BiNi₃ (space group No. 139); r²SCAN; volume 16.4 Å³ per atom
H₆Na₂Pt (space group No. 225); r²SCAN; calculated band gap 3.94 eV
NaMoSi2O6 (space group P-1); r²SCAN; largest atomic moment 1.12 μB; magnetisation 0.21 T
Be₆Sc₅Si₆ (space group No. 162); PBE; energy of formation -0.41 eV per atom
AuNaSb (space group No. 194); r²SCAN; volume 25.7 Å³ per atom
KMnO2 (space group I-42d); PBE; volume 15.7 Å³ per atom
CoF₃ (space group No. 68); r²SCAN+U fit to orders; magnon bandwidth by the fit to orders 80 meV; Curie-Weiss temperature by the fit to orders -652 K; magnon speed by the fit to orders 26.6 km/s; mean-field Néel temperature by the fit to orders 606 K
Li₂NaO₄V (space group No. 121); r²SCAN; energy of formation -2.48 eV per atom
Cu₂O₃Pd (space group No. 40); r²SCAN; energy of formation -0.73 eV per atom
NaLaS2 (space group P63mc); DD-r²SCANH with spin-orbit coupling; calculated band gap 4.18 eV
BiKO₇P₂ (space group No. 1); r²SCAN; energy of formation -2.23 eV per atom
O₁₃S₃Si₂ (space group No. 206); r²SCAN; net moment 0.00 μB per atom
As₂Ca₃ (space group No. 167); HSE06; calculated least direct gap 1.89 eV
BRh₃Ta (space group No. 221); r²SCAN; energy of formation -0.30 eV per atom
As₂S (space group No. 11); HSE06; calculated band gap 0.33 eV
Li₂Mg₂Te₃ (space group No. 71); PBE; volume 29.4 Å³ per atom
CsCu₂F₆ (space group No. 141); r²SCAN; density 4.67 g/cm³; energy above competing phases -47 meV/atom; cohesive energy 3.67 eV/atom; states at Fermi level 0.11 per eV per atom
LiScSi (space group F-43m); r²SCAN+rVV10; net moment 0.00 μB per atom
TiV4O6 (space group P-31m); r²SCAN+U; energy of formation -2.42 eV per atom
BaSrH3Cl (space group P3m1); r²SCAN+rVV10; volume 18.4 Å³ per atom
AlLuO₃ (space group No. 74), no spin; r²SCAN; volume 9.9 Å³ per atom
rock-salt AgBr (space group Fm-3m); r²SCAN+rVV10; volume 23.6 Å³ per atom [measured: volume 24.07 Å³/atom (diffraction)]
Ge (space group No. 187); r²SCAN; largest atomic moment 0.14 μB; magnetisation 0.03 T; size of the spin polarisation at Fermi level 20 %; lead of parallel spins over the best other order 34 meV per magnetic atom
ClF₅Te (space group No. 31); r²SCAN+D4; energy of formation -1.92 eV per atom